Ba2LaSbO6 (space group #148) was studied in DFT-PBEsol, where its electron effective mass equals 0.64 m0.

MgPbSSe (space group #160) (-0.8% biaxial strain in the (11-20) plane) was studied in DFT-PBE, where its unit-cell parameter a equals 4.019 Å, its c equals 20.13 Å, its density equals 6.016 g/cm^3, its average distance from each atom to its closest neighbor equals 2.769 Å, its shortest Se–neighbor distance in the first coordination shell equals 2.780 Å and its distance from Se to its farthest first-shell neighbor equals 3.030 Å.

Within DFT-r2SCAN, Ba3NAs (space group Pm-3m) (+1% uniaxial strain along [111]) (remark: doubtful: two programs disagree under PBEsol) is found to have a volume of 32 Å3/atom.

WMoS3Se (space group Cm) (-0.75% biaxial strain in the (100) plane) was studied in r2SCAN+rVV10 (remark: doubtful), where its electron effective mass equals 0.57 m0.

HfTiN (space group Pmn21) (+1.6% uniaxial strain along [010], other dimensions held) was studied in DFT-PBE, where its N(E) within ~0.2 eV of E_F equals 0.481 states/eV per atom.

Within DFT-r2SCAN, GaAlPSb (space group #156) is found to have a volume of 24 Å3/atom.

Within DFT-r2SCAN, NaVTiO4 (space group #62) is found to have a net magnetization of 0.3 μB per atom.

Within DFT-PBEsol, NaLi2F3 (space group #139) (remark: doubtful: it includes the strain energy of another functional's geometry) is found to have a ΔE_f of -2.8 eV atom⁻¹.

Within PBE+D3(BJ), HfNb3S8 (space group #164) is found to have a N(E) within ~0.4 eV of E_F of 0.458 states/eV per atom.

Within r2SCAN+D3(BJ), HfSiP2Cl2 (space group #6) (at 0.5 GPa) is found to have a unit-cell parameter a of 5.872 Å, a length of lattice vector b of 3.542 Å, a c of 6.760 Å, a density of 4.009 g/cm^3, an average distance from each atom to its closest neighbor of 2.281 Å and a Cl-site bond distance averaged over the first neighbor shell of 2.484 Å.

3R-indium monoselenide (-1% uniaxial strain along [11-20]) was studied in PBE+D3(BJ), where its volume equals 29 Å3/atom.

diindium pentatelluride (In2Te5) (space group #87) was studied in PET-OMat-S (machine-learned potential), where its wavenumber of the lowest-lying optical phonon at the Brillouin zone centre (negative if imaginary) equals 47.62 cm^-1.

Within SevenNet-0 (machine-learned potential), SnHfO4 (space group P-421m) (+1.5% uniaxial strain along [110]) is found to have a volume of 13 Å3/atom.

GeSb2Se4 (space group #119) was studied in DFT (LDA), where its volume equals 25 Å3/atom.

Within DFT-r2SCAN, TaNi2 (space group #139) (remark: without LO-TO splitting) is found to have a maximum zone-center phonon frequency (no LO-TO splitting) of 258 cm^-1.

Within DFT-PBEsol, CoPdCu (space group #164) is found to have a N(E) within ~0.2 eV of E_F of 0.943 states/eV per atom, a degree of spin polarisation around E_F of -62.08 % and a highest spin moment of any atom of 1.733 μ_B.

t-tellurium was studied in GW (G₀W₀@PBE), where its calculated E_gap equals 0.4 eV. When it is measured, the band gap is 0.33 eV.

Within rev-vdW-DF2, Pb3SnO4 (space group Pm) (+2% biaxial strain in the (001) plane) is found to have a volume of 20 Å3/atom.

RbNa5S6 (space group #38) (+3% biaxial strain in the (010) plane, other dimensions held) was studied in WC, where its electron effective mass equals 0.39 m0.

spinel Y2CdS4 (space group Fd-3m) (at 0.5 GPa) was studied in DFT (LDA), where its electron effective mass equals 0.20 m0.

Within DFT (LDA), Li2SeO (space group #186) is found to have a N(E) within ~0.2 eV of E_F of 0.229 states/eV per atom.

iron ditelluride (FeTe2) (space group #194) was studied in DFT-r2SCAN, where its N(E) within ~0.2 eV of E_F equals 0.413 states/eV per atom, its degree of spin polarisation around E_F equals 27.64 % and its highest spin moment of any atom equals 2.481 μ_B.

Within DFT (LDA), Hf2WTiO8 (space group #12) (+1.6% biaxial strain in the (010) plane) is found to have a calculated E_gap of 0.0 eV.

Within RPBE, AgZr2 (space group I4/mmm) is found to have a volume of 22 Å3/atom. As measured, it has a volume of 21.08 Å³/atom (diffraction).